{"formula": "hexagonal Eu₂Ge₃Ru", "sg": "P6₃/mmc, #194", "xc": "PBE+U", "highest spin magnetic moment among all atomic sites [μB]": 6.730}
{"formula": "monoclinic CoMnO₁₂V₄", "sg": "C2, #5", "xc": "r2SCAN", "highest spin magnetic moment among all atomic sites [μB]": 4.430}
{"formula": "monoclinic CrI₂", "sg": "P2₁, #4", "case": "(010) plane strained biaxially by +4.5%, remaining dimensions unchanged", "experiment": "unstrained CrI2 (Cmc21): ordered moment = 2.95 μB (for Cr, 8 K, time-of-flight neutron powder diffraction)", "xc": "SCAN", "highest spin magnetic moment among all atomic sites [μB]": 3.824}
{"formula": "monoclinic CrCuHfSe₄", "sg": "P2/m, #10", "case": "[001] axis strained uniaxially by +2%", "xc": "SCAN", "highest spin magnetic moment among all atomic sites [μB]": 3.042, "strain energy per atom [meV atom⁻¹]": 1.544, "σ (uniaxial, tension positive) [GPa]": 1.485}
{"formula": "CdMn2ZnTe4", "sg": "R3m", "case": "+1.6% uniaxial strain along [11-20]", "xc": "SCAN", "highest spin magnetic moment among all atomic sites [μB]": 4.441}
{"formula": "tetragonal AsBaBiMn", "sg": "I4/mmm, #139", "xc": "r2SCAN", "highest spin magnetic moment among all atomic sites [μB]": 4.051}
{"formula": "pyrophanite (MnTiO3)", "sg": "R-3", "case": "-4.5% biaxial strain in the (0001) plane, other dimensions held", "experiment": "unstrained MnTiO3 (trigonal, R-3): ordered moment = 4.55 μB (for Mn, 4.2 K)", "xc": "PBE", "highest spin magnetic moment among all atomic sites [μB]": 3.603}
{"formula": "trigonal Cs₂In₂Mn₂O₇", "sg": "P3̄1m, #162", "xc": "r2SCAN", "highest spin magnetic moment among all atomic sites [μB]": 3.880}
{"formula": "Se₂V", "case": "2D form", "xc": "PBEsol", "highest spin magnetic moment among all atomic sites [μB]": 0.860}
{"formula": "monoclinic Co₂Na₄O₅", "sg": "P2₁/c, #14", "xc": "PBE+U", "highest spin magnetic moment among all atomic sites [μB]": 2.860}
{"formula": "CuFeC2O6", "sg": "R-3", "xc": "PBE+D2", "highest spin magnetic moment among all atomic sites [μB]": 3.695}
{"formula": "orthorhombic BiMn₂Pb", "sg": "Amm2, #38", "xc": "PBE", "highest spin magnetic moment among all atomic sites [μB]": 3.430}
{"formula": "Na4RuIrO6", "sg": "C2", "xc": "PBE", "highest spin magnetic moment among all atomic sites [μB]": 1.201}
{"formula": "Ag2Cr9O19", "sg": "C2/m", "xc": "PBE+U", "highest spin magnetic moment among all atomic sites [μB]": 2.750}
{"formula": "triclinic As₂MnO₇Sr", "sg": "P1̄, #2", "xc": "PBE+U", "highest spin magnetic moment among all atomic sites [μB]": 4.640}
{"formula": "monoclinic CoLi₁₀O₁₂Sn₃", "sg": "C2, #5", "xc": "r2SCAN", "highest spin magnetic moment among all atomic sites [μB]": 2.680}